Calculated properties

At the MACE-MPA-0 (machine-learned potential) level, rhombohedral Hf2InLiO6 (R3) (-1% uniaxial strain along [0001]) shows a volume of 12.5 Å³/atom.
According to SevenNet-0 (machine-learned potential), AlZr2C MAX phase (P6_3/mmc) (-1% uniaxial strain along [0001]) has a volume of 17.6 Å³/atom.
According to PBE+D3(BJ), tetragonal Sn2CO2 (I-4m2) has a volume of 14.6 Å³/atom.
At the PBEsol level, α-LiGaO2 (R-3m) (+2.4% uniaxial strain along [11-20]) shows a volume of 9.0 Å³/atom. As measured, unstrained LiGaO2 (Pna21) has a volume of 10.75 Å³/atom (diffraction).